Eu3GeS4Br2 (space group #157) was studied in r2SCAN+U, with Eu²⁺ and U = 5 eV, where its r2SCAN+U energy of the lowest unoccupied 4f state equals 11.1 eV and its position of the highest occupied 4f level (r2SCAN+U) equals 0.8 eV. Experimentally, PbS (Fm-3m) has a cohesive energy of 574.2 kJ/mol (298.15 K, atomisation enthalpy at 298 K). Experimentally, PbS (rock salt, Fm-3m) has a density of 7.6 g/cm³ (300 K). PbS (space group #194) was studied in r2SCAN+rVV10, where its theoretical density equals 7.60 g/cm³, its E_compound − E_competing phases equals 89 meV/atom and its cohesive energy per atom equals 3.67 eV/atom. Within r2SCAN meta-GGA, LaAl2 (space group P6/mmm) is found to have an average volume per atom of 25.7 Å^3/atom. In the lab, YOs2 (P63/mmc) shows a formation enthalpy of -74.4 kJ/mol, or -0.257 eV/atom (powder, direct synthesis calorimetry at 1473 K). Within GGA-PBE, YOs2 (space group #227) is found to have an enthalpy of formation of -0.26 eV/atom. K5AuSb2 (space group R-3m) was studied in r2SCAN meta-GGA, where its enthalpy of formation equals -0.61 eV/atom. Experiment gives SrCaPb (Pnma) a volume of 35.84 Å³/atom (diffraction). Within r2SCAN meta-GGA, SrCaPb (space group #189) is found to have an average volume per atom of 35.9 Å^3/atom. WICl (space group #2) was studied in r2SCAN+rVV10, where its theoretical density equals 6.92 g/cm³, its E_compound − E_competing phases equals 50 meV/atom and its cohesive energy per atom equals 4.28 eV/atom. UOF2 (space group #194) was studied in r2SCAN+rVV10, where its average volume per atom equals 12.2 Å^3/atom. Within r2SCAN meta-GGA, MnTcO4 (space group #109) is found to have a total magnetic moment per atom of 0.00 μB/atom. SnIBr (space group #62) (start: r²SCAN) was studied in G₀W₀@r2SCAN, where its minimum over k of Ec(k) − Ev(k) in r2SCAN-based G0W0 equals 3.50 eV and its energy of the minimum direct gap above Eg in r²SCAN-based G₀W₀ equals 0.03 eV. Within HSE06 hybrid DFT, Bi2Ge2PoTe4 (space group #160) is found to have a calculated smallest direct band-gap energy Eg,dir of 0.59 eV. Sr2CrRuO6 (space group P4/mmm) was studied in r2SCAN meta-GGA, where its largest local moment equals 2.11 Bohr magnetons and its ferromagnetic stabilization energy relative to the lowest competing magnetic order equals -255 meV per magnetic atom. Within r2SCAN meta-GGA, Bi2ThO4Cl2 (space group #139) is found to have an average volume per atom of 17.6 Å^3/atom. K3TaTe5 (space group #189) was studied in r2SCAN+rVV10, where its total magnetic moment per atom equals 0.00 μB/atom. Hg2O (space group C2/c) was studied in HSE06 hybrid DFT, where its calculated Eg equals 1.10 eV. Within GGA-PBE, TiCuB (space group Cmcm) is found to have a theoretical density of 6.16 g/cm³, an E_compound − E_competing phases of -13 meV/atom, a cohesive energy per atom of 5.62 eV/atom and a DOS at the Fermi level of 0.38 per eV per atom.